Formula; Space group; Case; Method; Remark; Result; expt.
HfTiGeSi3; C2; (100) surface, 4.3 Å film; DFT (LDA); doubtful: it includes the strain energy of another functional's geometry; specific surface energy 1.73 J m⁻²; -
CdPSe3; R-3; -; PET-OMAD-S+D3(BJ) (machine-learned potential); -; volume per atom 22.5 Å3/atom; -
(010)-oriented TiGeSi surface; Fdd2, no. 43; 6.4 Å film; DFT (LDA); -; "average nearest-neighbor distance 2.569 angstrom; film thickness (nucleus to nucleus) 4.490 angstrom; minimum distance between any two atoms 2.535 angstrom"; -
HfSi3O8; C2/m, no. 12; N_O center (site 2 of 3), 6.25% N; DFT-PBEsol; -; "total magnetic moment per cell 0.999 Bohr magnetons; maximum site-projected spin moment 0.489 Bohr magnetons"; -
(001)-oriented HfOS surface; P213, no. 198; 5.6 Å film; MACE-MPA-0+D3(BJ) (machine-learned potential); -; specific surface energy 1.67 J m⁻²; -
MgZnSe2; P3m1; neutral Se vacancy (next to 1 Mg and 3 Zn), 36-atom cell, from the pure elements; DFT (LDA); doubtful: it includes the strain energy of another functional's geometry; defect formation energy 4.02 eV; -
Ni2GeSi; P21/m; (001) surface, 5.7 Å film; DFT-PBEsol; -; specific surface energy 1.60 J m⁻²; -
SbNbS4; P2/m; -; r2SCAN+D3(BJ)-ATM+SOC; -; density of electronic states g(E) within roughly 0.2 eV on either side of the Fermi level 0.188 states/eV per atom; -
(110)-oriented AlInCuMn surface; P4mm, no. 99; 8.4 Å film; DFT-PBE; -; computed band gap 0.00 eV; -
Pt2GeSi; -; (100) film, about 8 Å thick ({110} on the underlying tetragonal axes), with Sn for the outermost Ge; DFT (LDA); -; computed band gap 0.00 eV; -
PbSiGe2; P3m1; (11-20) surface, 10.6 Å film; DFT-PBE; -; specific surface energy 0.56 J m⁻²; -
CsGaS2-mC16; C2/c; (001) surface, 11.1 Å film; DFT-HSE06; -; computed E_g (direct) 3.683 eV; -
Sn2TiSe6; P-3m1, no. 164; -; PBE+D3(BJ); -; "unit-cell parameter a 3.739 angstrom; lattice parameter c 17.92 angstrom"; -
Sc3InN4; R-3m; Ge substituting for In, 1 in 4; DFT-PBEsol; -; "computed max. energy gap near E_F 0.389 eV; computed ε(lowest unoccupied) − ε(highest occupied) 0.000 eV"; -
VTiTa2C4; C2/m, no. 12; -; PET-OMAD-S (machine-learned potential); without LO-TO splitting; highest phonon wavenumber at q = 0 (without LO–TO splitting) 710 cm⁻¹; -
SnSSe; P3m1, no. 156; neutral V_S center (site 2 of 4), 36-atom cell; PBE+D3(BJ); -; "computed max. energy gap near E_F 0.385 eV; computed ε(lowest unoccupied) − ε(highest occupied) 0.385 eV"; SnSSe (alloy, P-3m1): band gap 1.59 eV (nanostructure, diffuse reflectance)
Mo3W2NbC6; P3m1, no. 156; -; TPSS; -; density of electronic states g(E) within roughly 0.4 eV on either side of the Fermi level 0.284 states/eV per atom; -
AuTlSe2; I-4m2; (100) surface, 9.2 Å film; DFT-r2SCAN; -; specific surface energy 0.01 J m⁻²; -
B4P2AsBi; Pmm2, no. 25; -; DFT-r2SCAN; -; volume per atom 14.0 Å3/atom; -
rutile MgF2; P42/mnm; (110) surface, 6.5 Å film; DFT-PBE; doubtful: it includes the strain energy of another functional's geometry; specific surface energy 0.52 J m⁻²; -
SnZn2Li6Pt6Ge; Fmm2, no. 42; -; PET-OMat-S (machine-learned potential); -; volume per atom 14.9 Å3/atom; -
PbGe; F-43m, no. 216; neutral H_i center, 32-atom cell; DFT (LDA); -; density of electronic states g(E) within roughly 0.4 eV on either side of the Fermi level 0.135 states/eV per atom; -
(110)-oriented HfGeTe4 surface; Cmc21, no. 36; 11.5 Å film; DFT-PBE; -; electron affinity 4.24 eV; -
Cu3Au-type Rh3Hf; -; neutral H_i center, 32-atom cell; WC; -; density of electronic states g(E) within roughly 0.4 eV on either side of the Fermi level 0.861 states/eV per atom; -